formula; symmetry; system; functional; remark; result; experimental value
Cu6Ir3Pt; P-6m2; at 4 GPa; DFT (LDA); -; density of states within about 0.2 eV of the Fermi level 0.871 states/eV per atom; -
Li4Sr; P6_3/mmc; -; PET-OMat-S (machine-learned potential); -; "shear modulus (Hill average) 6.30 GPa; Young's modulus (Hill average) 16.27 GPa; elastic constant C11 23.10 GPa; elastic constant C12 8.71 GPa; elastic constant C13 7.79 GPa; elastic constant C33 21.61 GPa"; -
MoSSe; P-6m2; -; PBE+D3(BJ); without LO-TO splitting; highest zone-center phonon frequency 455 cm-1; MoSSe (P3m1): highest zone-centre phonon 442 cm⁻¹ (film, 1 layer, 10 K, Raman)
Pd3Au3Sb2; R-3m; -; rev-vdW-DF2; -; density of states within about 0.2 eV of the Fermi level 0.358 states/eV per atom; -
MnCoNi2; F-43m; -; DFT (PBEsol); -; "density of states within about 0.2 eV of the Fermi level 1.651 states/eV per atom; mean Fermi velocity 1.397 10⁵ m/s; spin polarisation near the Fermi level -35.96 %; largest spin moment on one atom 2.761 μB"; -
CdSnS2; P3m1; -; HSE06@PBE; -; calculated smallest direct gap 1.768 eV; -
diamond cubic Si; -; -; DFT (PBE); -; "shear modulus (Hill average) 62.66 GPa; Young's modulus (Hill average) 152.0 GPa; energy relative to the lonsdaleite structure -11.30 meV/atom; Poisson's ratio (Hill average) 0.213; Vickers hardness (empirical estimate) 9.462 GPa"; shear modulus 66.2 GPa, Young's modulus 165 GPa, Poisson's ratio 0.28 (298 K), Knoop hardness 1150 kgf/mm², or 11.28 GPa (diamond, 300 K)
MgZnO2; R3m; +0.5% biaxial strain in the (0001) plane; DFT (PBE); without LO-TO splitting; highest zone-center phonon frequency 524 cm-1; -